PBE0+SOC gives Li2SiTeO6 (R3) a lowest optical phonon frequency at Γ (imaginary shown as negative) of 217.7 cm^-1.
SCAN predicts that PbAg2C2O6 (P-3) (cell parameters taken from CaAg2C2O6) has an effective mass of electrons of 1.28 m_0.
PBEsol+DMFT predicts that MoFe3B4 (Pm) has a largest long-lived d-shell local moment in the paramagnetic state of 1.238 Bohr magnetons, a max. instantaneous d moment of 2.064 Bohr magnetons and a quasiparticle mass enhancement of 2.658.
SOGGA11 predicts that L12 Ni3Ge (Pm-3m) has a theoretical bandgap of 0.00 eV.
r2SCAN meta-GGA gives FeCo4Ni (P6/mmm) a volume of 11.1 Å3/atom.
r2SCAN+rVV10 gives SrMnCl4 (P2/m) a G_VRH of 10.19 GPa, a VRH Young's modulus of 25.92 GPa, a maximum local spin moment of 4.546 Bohr magnetons and a Poisson's ratio (Voigt–Reuss–Hill average) of 0.272.
HSE06 hybrid DFT predicts that Mg2Pb2Zn3S7 (Cm) (cell parameters taken from Mg2Cd2Zn3S7) has a theoretical minimum direct energy gap of 3.129 eV.
PBEsol+DMFT gives NiPt (Amm2) (-0.5% uniaxial deformation along [001]) a largest long-lived d-shell local moment in the paramagnetic state of 0.455 Bohr magnetons, a max. instantaneous d moment of 1.066 Bohr magnetons and a quasiparticle mass enhancement of 1.798.
rVV10 predicts that C3H3BrN2O3 (P2_1/m) has a volume of 11.7 Å3/atom.
In the lab, Cu3Al (phase not stated) shows a formation enthalpy of -16.8 kcal/mol, or -0.182 eV/atom (298 K). r2SCAN meta-GGA predicts that Cu3Al (Pmmn) has a formation enthalpy of -0.20 eV/atom.
When SnO2 (P42/mnm) is measured, the volume is 11.92 Å³/atom (diffraction). SevenNet-0 (machine-learned potential) predicts that SnO2 (tin dioxide) (Fd-3m) has a volume of 15.4 Å3/atom.
In experiments on unstrained PbWO4 (scheelite, I41/a), the band gap is 3.9 eV. DFT (PBEsol) predicts that tetragonal lead tungstate (+1% uniaxial deformation along [001]) has a theoretical minimum direct energy gap of 3.213 eV.
r2SCAN meta-GGA gives Mn3Fe2Ni (P3m1) a density of states within about 0.2 eV of the Fermi energy of 0.850 states/eV per atom, a spin polarization ratio near the Fermi energy of -62.58 %, a G_VRH of 38.83 GPa, a VRH Young's modulus of 103.4 GPa, a c11 of 203.1 GPa and a c12 of 59.72 GPa.
MS-PBEl gives C5FeTe5 (C2/c) (remark: doubtful: it includes the strain energy of another functional's geometry) a formation enthalpy of 1.38 eV/atom.
r2SCAN meta-GGA predicts that Zr4Co2NiZn (R-3m) has a density of states within about 0.2 eV of the Fermi energy of 0.969 states/eV per atom, a G_VRH of 19.13 GPa, a VRH Young's modulus of 54.94 GPa, a c11 of 182.7 GPa, a c12 of 124.2 GPa and a c13 of 129.5 GPa.
MACE-MPA-0 (machine-learned potential) gives Li2CuBiS4 (I-42m) a formation enthalpy of -0.54 eV/atom.
r2SCAN-L predicts that Pt5CuP (P4/mmm) (+0.75% biaxial strain in the (001) plane) has a density of states within about 0.2 eV of the Fermi energy of 0.779 states/eV per atom.
As measured, unstrained La2Cu2O5 (Pbam) has a volume of 12.53 Å³/atom (diffraction). PET-MAD-S 1.6 (machine-learned potential) gives La2Cu2O5 (Pbam) (ε_biax = +1.6% in the (100) plane) a volume of 12.4 Å3/atom.
HSE06 hybrid DFT gives SrRu2Ga2 (I4/mmm) a theoretical bandgap of 0.00 eV.
DFT (PBEsol) predicts that RuCo6 (C2/m) (ε_biax = +1% in the (100) plane) has a density of states within about 0.2 eV of the Fermi energy of 1.459 states/eV per atom, a spin polarization ratio near the Fermi energy of -29.31 %, a maximum local spin moment of 1.717 Bohr magnetons and a direction-averaged in-plane stress σ_ip (positive for tension) of 3.129 GPa.
PET-OMat-S (machine-learned potential) gives Ag5CoAl4 (P4/mmm) a volume of 16.3 Å3/atom.
MS-B86bl gives Ti2PtAl3 (P6_3/mmc) (ε_biax = +1% in the (0001) plane) (remark: doubtful) a strain energy E_s of 2.333 meV/atom and a direction-averaged in-plane stress σ_ip (positive for tension) of 2.445 GPa.
In experiments on Mn3Ge (hexagonal, P63/mmc) at ambient pressure, the ordered moment is 2 μB (for Mn, neutron diffraction). r2SCAN meta-GGA gives Mn3Ge (P6_3/mmc) (at 8 gigapascals) (remark: doubtful: the run may have ended in a false, metastable or unconverged electronic or spin state) a density of states within about 0.2 eV of the Fermi energy of 0.730 states/eV per atom, a spin polarization ratio near the Fermi energy of -22.45 % and a maximum local spin moment of 1.850 Bohr magnetons.
SevenNet-0 (machine-learned potential) predicts that Ir5Ni (Cmmm) has a lowest optical phonon frequency at Γ (imaginary shown as negative) of 67.40 cm^-1.